First-principles data

We ran HSE06 hybrid DFT on KAu3S2 [P-3m1] and found that its formation energy is -0.5 eV per atom.

When Cs6FeMo2O10 [P-1] is calculated with r²SCAN+U, the formation energy is -2.0 eV per atom.

We ran r2SCAN meta-GGA on cubic Laves phase ThOs2 and found that its formation energy is -0.2 eV per atom.

When HfFe6Ga6 [Immm] is calculated with r2SCAN meta-GGA, the formation energy is -0.2 eV per atom.

When CeIrSn [P-62m] is calculated with r2SCAN meta-GGA, the formation energy is -0.9 eV per atom.

We ran r2SCAN meta-GGA on CuRhS2 [P3m1] and found that its formation energy is -0.4 eV per atom.

When Rb2LiYF6 [Fm-3m] is calculated with r2SCAN meta-GGA, the formation energy is -3.6 eV per atom.

We ran r2SCAN meta-GGA on SrAc2O4 [R3m] and found that its formation energy is -3.3 eV per atom.

When AgAuBr3Cl [C2] is calculated with r²SCAN+rVV10, the formation energy is -0.4 eV per atom.

We ran r²SCAN+rVV10 on CsTcCl3 [P6_3/mmc] and found that its formation energy is -1.4 eV per atom.

We ran r2SCAN meta-GGA on Zr2Cu6Be11 [R3m] and found that its formation energy is -0.2 eV per atom.

We ran r2SCAN meta-GGA on LaAu2Sn2 [P4/nmm] and found that its formation energy is -0.7 eV per atom.

We ran r²SCAN+U on FeCrF6 [P2_1/c] and found that its formation energy is -2.8 eV per atom.

We ran DFT (PBE) on KMg4Bi3 [Cmcm] and found that its formation energy is -0.3 eV per atom.

We ran r²SCAN0 on NaAcF4 [P3] and found that its formation energy is -4.1 eV per atom.

We ran HSE06 hybrid DFT on half-Heusler LiCaAs and found that its formation energy is -1.1 eV per atom.

When C14 TaMn2 (treated as non-magnetic) is calculated with r2SCAN meta-GGA, the formation energy is 0.1 eV per atom. Measurements on TaMn2 (P63/mmc) find a formation enthalpy of -43 kJ/mol (give or take 0.026, by direct synthesis calorimetry).

We ran r2SCAN meta-GGA on KNa2Au3Se3 [P2_1/m] and found that its formation energy is -0.8 eV per atom.

We ran r2SCAN meta-GGA on Hf5Sn2Te3S9 [Cm] and found that its formation energy is -1.4 eV per atom.

We ran PBE0 on KCOF3 [Pnma] and found that its formation energy is -2.1 eV per atom.

When LuZnF5 [P2/c] is calculated with DFT (PBE), the formation energy is -3.2 eV per atom.

When InSn2Cl5 [P21/c] is calculated with HSEsol, the formation energy is -1.0 eV per atom.

When La2RhPt4Si3 [Ibam] is calculated with r2SCAN meta-GGA, the formation energy is -1.2 eV per atom.

When KPO3 [P212121] is calculated with r2SCAN meta-GGA, the formation energy is -2.4 eV per atom. Experiment gives KPO3 (monoclinic, P21/c) a formation enthalpy of -1246 kJ/mol.

We ran HSE06 hybrid DFT on Na5TlSe4 [I222] and found that its formation energy is -1.0 eV per atom.

We ran r2SCAN meta-GGA on MgHfN2 [I41/amd] and found that its formation energy is -1.7 eV per atom.

We ran r2SCAN meta-GGA on BeB2C2 [P6_3/mmc] and found that its formation energy is -0.1 eV per atom.

We ran r2SCAN meta-GGA on vacancy-ordered double perovskite Cs2TeI6 and found that its formation energy is -1.0 eV per atom.

We ran r2SCAN meta-GGA on fcc Fe and found that its formation energy is 0.1 eV per atom.

When Ta2Mo2O11 [R-3m] is calculated with r²SCAN+D4, the formation energy is -2.6 eV per atom.

When W3O4Cl8 [P1] is calculated with r2SCAN meta-GGA, the formation energy is -1.5 eV per atom.

When HfAuAl [F-43m] is calculated with DFT (PBE), the formation energy is -0.5 eV per atom.